HSEsol predicts that a (0 1 0)-oriented surface of monoclinic Be2HgZnS4 (Cm) (3.7 Å thick) has an electron affinity of 3.1 eV. r²SCAN+rVV10 predicts that an atomically thin sheet of hexagonal molybdenum ditelluride (P-6m2) (N = 4 layers) has an electron affinity of 4.0 eV. When MoTe2 (P63/mmc) is measured, the electron affinity is 4.14 eV (film, 5.6 nm, UPS valence edge combined with the Tauc gap). HSEsol gives a (11-20) film of ScInS2 (about 7 Å thick (on the ordered crystal's own axes)) an electron affinity of 3.9 eV. DFT-r2SCAN gives a (11-20)-oriented surface of rhombohedral CdHgS2 (R3m) (4.1 Å thick) an electron affinity of 4.0 eV. DFT (LDA) predicts that a (1 0 0)-oriented surface of tetragonal Y2Ge3N4O3 (P-42_1m) (11.7 Å thick) has an electron affinity of 3.6 eV. DFT-HSE06 gives the (100) surface of Si2GeSn (Ama2) (10.0 Å film, hydrogen-capped) an electron affinity of 3.4 eV. DFT-r2SCAN predicts that a (11-20)-oriented surface of rhombohedral Ga5N2As2Sb (R3m) (5.6 Å thick) has an electron affinity of 4.4 eV. DFT-HSE06 gives a (1 1 0)-oriented surface of monoclinic CaGaI3 (C2/m) (12.9 Å thick) an electron affinity of 2.4 eV. HSEsol predicts that an atomically thin sheet of monoclinic Sb3AsS6 (P2_1/m) (N = 2 layers) has an electron affinity of 4.7 eV. DFT-HSE06 gives a (1 0 0)-oriented surface of orthorhombic MgCd2SSe2 (Imm2) (12.6 Å thick) an electron affinity of 3.9 eV. rVV10 predicts that a sheet of InGaSe2 (Pmm2) (1 layer) has an electron affinity of 4.6 eV. DFT-r2SCAN predicts that a (0 1 0)-oriented surface of orthorhombic Al2BAs3 (Imm2) (22.8 Å thick) has an electron affinity of 3.9 eV. DFT-r2SCAN predicts that a neutral hafnium vacancy (V_{Hf}) in a sheet of Hf2ZrS2Se4 (calculated in a cell of 27 atoms) (remark: doubtful: the cell, or its vacuum, may be too small for this result) has an electron affinity of 6.2 eV. rev-vdW-DF2 predicts that a sheet of WSSe (Pm) (2 layers) (remark: doubtful) has an electron affinity of 4.1 eV. DFT-r2SCAN predicts that an atomically thin sheet of monoclinic SrPb2O2Cl2 (C2/m) (1 monolayer) has an electron affinity of 2.8 eV. HISS+SOC gives a (0 1 0)-oriented surface of orthorhombic InAl2AsSb2 (Imm2) (12.9 Å thick) an electron affinity of 4.1 eV.